How well do first-principles methods describe C12H16FeN2O8 (P-1)?

Volume. Calculations give 8.49 Å³/atom with r2SCAN+rVV10. In the lab it is 9.07 Å³/atom (293 K, diffraction).